First-principles data

Cd3S2Se (P3m1); Stillinger-Weber (force field); C44: 35.12 GPa; polycrystalline Poisson's ratio ν (Hill average): 0.235; vL (polycrystal): 4.590 km s⁻¹; shear sound speed (polycrystalline): 2.702 km s⁻¹; Debye temperature from elastic wave velocities: 301.9 K
YAlO3 (R-3), at 4.5 GPa; PET-OMat-S (machine-learned potential); V/N: 11.2 Å3/atom [measured: YAlO3 (P63/mmc) at ambient pressure: volume = 12.34 Å³/atom (diffraction)]